PET-MAD-S 1.6 (machine-learned potential) run on HfTa2Nb2C5 [R-3m] finished: elastic stiffness c44 = 203.5 GPa
PBE run on Y2GeSnO7 [Cm], -2.25% biaxial strain parallel to (010), zero out-of-plane strain finished: average nearest-neighbor distance ⟨dNN⟩ = 1.909 Å, shortest Ge–neighbor distance in the first coordination shell = 1.740 Å, longest Ge bond length in the first coordination shell = 1.804 Å
mBJ run on Bi4PO4I [C2/m] finished: effective mass of electrons = 0.23 m₀
LDA run on ZrCo6Ge6 [P6/mmm], (11-20) biaxial strain, ε = -1.6% finished: average volume per atom = 12.2 A^3/atom; vs measured: unstrained ZrCo6Ge6 (P6/mmm): volume 13.32 Å³/atom (diffraction)
PET-OMAD-S (machine-learned potential) run on α-tellurium dioxide finished: elastic stiffness c44 = 32.41 GPa; vs measured: C44 26.7 GPa (paratellurite)
PBEsol run on SiO2 [Ima2], +1% biaxial strain in the (001) plane finished: strain-induced change in total energy = 1.079 meV atom⁻¹, mean in-plane stress σ∥ (positive = tensile) = 1.171 GPa
LDA run on ordered Ge0.5Sn0.5Se2, free-standing 2D crystal, under an in-plane biaxial strain of +2.4% (remark: without LO-TO splitting) finished: top zone-centre optical mode = 276 1/cm
r2SCAN+D3(BJ) run on Cu3PAs [Pmm2] finished: electronic density of states near the Fermi level (within about 0.2 eV) = 0.478 states/eV per atom
rVV10 run on GeBi2Te4 [R-3m] (remark: without LO-TO splitting) finished: top zone-centre optical mode = 140 1/cm; vs measured: highest zone-centre phonon 159.8 cm⁻¹ (single crystal, 4 K, Raman scattering)
MACE-MPA-0 (machine-learned potential) run on BaSrTiZrO6 [F-43m] finished: average volume per atom = 13.8 A^3/atom
PBE run on Sc2InAlN4 [R-3m], under uniaxial strain of +2% in the [0001] direction, other dimensions fixed finished: calculated electronic band gap = 1.39 eV
PBE+D3(BJ) run on ordered Sn0.5Ge0.5 [Pmma] finished: average volume per atom = 29.4 A^3/atom
LAK run on TiNbCo6 [P4/mmm] (remark: doubtful: it includes the strain energy of another functional's geometry) finished: formation energy from the elements = 0.24 eV/atom
optB88-vdW run on MgFBr [P63/mmc], +1.2% uniaxial strain parallel to [1-100] (remark: doubtful: the cell may not be fully relaxed) finished: calculated electronic band gap = 3.55 eV
HSE06 run on Li8ZrO6 [R-3] finished: calculated electronic band gap = 6.71 eV
PET-MAD-S 1.6 (machine-learned potential) run on Ga4Al3P3As4 [R3m] finished: average volume per atom = 21.8 A^3/atom